Computed values

Compound  Space group  System  Method  Remark  Result  observed
HfTi3Se5O3  Pmm2  -  PBEsol  -  largest Hf–ligand distance in the first coordination shell 2.027 Å  -
Bi2Pd  I4/mmm  +2.4% biaxial strain in the (001) plane  LDA  -  atomic volume 24.3 Å3/atom  unstrained Bi2Pd (I4/mmm): volume 24.46 Å³/atom (diffraction)
NaBeSb  P63/mmc  -  r2SCAN  -  atomic volume 23.1 Å3/atom  volume 23.10 Å³/atom (diffraction)
EuBiO2Cl  Cmcm  -  PBE+U  -  enthalpy of formation -2.41 eV per atom  -
In3GaSe3S  -  2D sheet, in-plane strain: +2.4%, biaxial  HSE06@PBE  -  ionization potential (IP) 6.36 eV  -
SrPbTi2O6  P4mm  -  PBEsol  -  enthalpy of formation -2.84 eV per atom  -
VSn3S8  -  sheet, +0.75% biaxial strain in its plane  PBE  doubtful: the cells may be in different spin or electronic states, so their differences needn't come from the stated change  magnetization M 0.08 μB per atom  -
SnGeTe2  P4mm  -  rev-vdW-DF2  -  density 6.212 g/cm3; mean NN distance 2.987 Å; lattice parameter a 5.316 Å; unit-cell parameter c 4.224 Å; average Te-site bond length (4 nearest neighbors) 3.029 Å  -
wurtzite GaSb  -  -  PBE+D3  -  atomic volume 29.6 Å3/atom  -
AgPd2Sn  F-43m  -  PBEsol  -  enthalpy of formation -0.30 eV per atom  -
cubic double perovskite Ba2BiTaO6  -  (110) plane strained biaxially by +1%  PBEsol  -  strain energy 1.896 meV per atom; mean in-plane normal stress in the tension-positive convention 2.038 GPa  -
Al4SbP3  P-43m  -  PBEsol  -  lattice parameter a 5.643 Å; density 2.980 g/cm3; mean NN distance 2.425 Å; shortest Sb–neighbor distance in the first coordination shell 2.573 Å; largest Sb–ligand distance in the first coordination shell 2.573 Å  -
WMoO6  Pmc21  +0.5% uniaxial strain along [010]  rVV10  -  strain energy 0.174 meV per atom; stress along the uniaxial loading direction (positive for tension) 0.870 GPa  -
GaN  P-6m2  -  PBE  -  DOS within ~0.2 eV of E_F 0.272 states/eV per atom; avg. Fermi velocity v_F 4.992 10⁵ m/s; ΔE relative to the WZ phase 946.9 meV per atom  -
VTaO4  I-4m2  spins ferromagnetic  r2SCAN  -  magnetization M 0.33 μB per atom  -
NaLuS2  R-3m  under uniaxial strain of +3% in the [1-100] direction  r2SCAN  -  atomic volume 21.9 Å3/atom  unstrained NaLuS2 (R-3m): volume 21.69 Å³/atom (300 K, diffraction)
AcN  P6_3mc  -  TPSS  doubtful: the gap is so narrow that the bands may be crossed or inverted  computed energy band gap 0.06 eV  -
TiSiO4  Cmmm  -  MACE-MPA-0+D3(BJ) (machine-learned potential)  -  atomic volume 9.1 Å3/atom  -
Si4C3Ge  Pmm2  at 8 gigapascals  LDA  -  DOS within ~0.2 eV of E_F 0.148 states/eV per atom  -
antifluorite Na2S  Fm-3m  (001) plane strained biaxially by -0.5%  PBE  -  total (electronic + ionic) dielectric constant 6.9  unstrained Na2S (Fm-3m): static permittivity 5
CdMg3S3Se  P3m1  -  PBEsol  -  computed energy band gap 2.06 eV  -
HgZnS2  P6_3mc  under uniaxial strain of +0.8% in the [11-20] direction  r2SCAN  without LO-TO splitting  maximum zone-center phonon frequency (no LO-TO splitting) 332 cm^-1  -
HfSiN2O  Cm  -  MACE-MPA-0 (machine-learned potential)  without LO-TO splitting  maximum zone-center phonon frequency (no LO-TO splitting) 876 cm^-1  -
smithsonite (ZnCO3)  R-3c  (0001) plane strained biaxially by +1.5%  GLLB-SC  -  harmonic mean of the directional hole effective masses 1.935 m_e  -
B2TaNbO8  I-4m2  -  LDA  -  lattice parameter a 6.175 Å; unit-cell parameter c 5.457 Å; density 6.759 g/cm3; mean NN distance 1.555 Å  -
Sr4PtO6  R-3c  +2% uniaxial strain along [1-100], other dimensions held  SevenNet-0 (machine-learned potential)  -  strain energy 2.554 meV per atom; stress along the uniaxial loading direction (positive for tension) 2.645 GPa  -
AgAlSeTe  Cc  -3.6% (001) biaxial strain, out-of-plane dimension fixed  PBE  -  strain energy 25.82 meV per atom; mean in-plane normal stress in the tension-positive convention -4.405 GPa  -
Mg2CrPO6  Cmcm  -  PBE+U  -  atomic volume 12.6 Å3/atom  -
c-BP  -  -  LDA+SOC  -  harmonic mean of the directional hole effective masses 0.282 m_e  -
W3TeO12  Amm2  -  HSE06@PBE  doubtful: the step to a band edge, which was taken from another method's bands, may not hold here  computed energy band gap 3.03 eV  -
MgCdSn2O6  R3  -  PBE+D3(BJ)  -  computed minimum direct energy gap 1.552 eV  -
diamond (C)  -  -  PW91  -  atomic volume 5.7 Å3/atom  volume 5.67 Å³/atom (313 K, diffraction)